formula; symmetry; case; functional; remark; result; measured
Sc4NS3; Cmmm; -; PET-MAD-S 1.6 (machine-learned potential); -; lowest zone-center optical phonon frequency (negative if imaginary) 146.2 1/cm; -
PdBaSiGe2; I4mm; -; r2SCAN+SOC; -; mean atomic volume 21 Å^3/atom; -
MgCsN3O6; R3; -; MACE-MPA-0 (machine-learned potential); -; lowest zone-center optical phonon frequency (negative if imaginary) 75.79 1/cm; -
Sn3TeSe8; R-3m; +0.75% shear deformation between [11-20] and [0001]; HISS; -; calculated minimum vertical band gap 1.403 eV; -
CuNi; Pm-3m; -; mBEEF; -; "N(E) within ~0.2 eV of EF 0.856 states/eV per atom; mean Fermi velocity ⟨vF⟩ 3.525 10⁵ m/s; electron spin polarization in an energy window around EF -59.59 %; maximum atom-resolved spin moment 0.450 μB"; -
PbAgCsF6; P312; same cell size and shape as CsNaPbF6; CAM-B3LYP; -; calculated bandgap energy 6.0 eV; -
chalcopyrite ZnSnAs2; I-42d; at 2 GPa; PBEsol; without LO-TO splitting; highest-frequency Γ mode without LO–TO splitting 252 1/cm; -
TaK3Te4; I-43m; -; HSE06; -; calculated minimum vertical band gap 1.854 eV; -
Al3InN4; Pmm2; -; HISS; -; calculated bandgap energy 4.0 eV; -
LaLiNBr; R3m; -; PET-OMAD-S+D3(BJ) (machine-learned potential); -; mean atomic volume 20 Å^3/atom; -
GaAgLaCa; F-43m; -; HSE06; -; compression modulus 48 GPa; -
Rh2BaP2; I4/mmm; -; r2SCAN; -; calculated bandgap energy 0.0 eV; band gap = 0 eV (a metal, no gap)
CuPt-ordered Ga2PAs; R3m; +1% equibiaxial strain in (0001), other strain components zero; MACE-MPA-0 (machine-learned potential); -; "strain energy 2.465 meV/atom; direction-averaged in-plane stress σip (positive for tension) 1.736 GPa"; -
CaTlN; P4/nmm; -; r2SCAN; without LO-TO splitting; highest-frequency Γ mode without LO–TO splitting 584 1/cm; -
Zn3Pb2Se3Te2; R3m; -; r2SCAN; -; mean atomic volume 31 Å^3/atom; -
In2AsN; P4/mmm; -; HSE06; -; lowest zone-center optical phonon frequency (negative if imaginary) -202.7 1/cm; -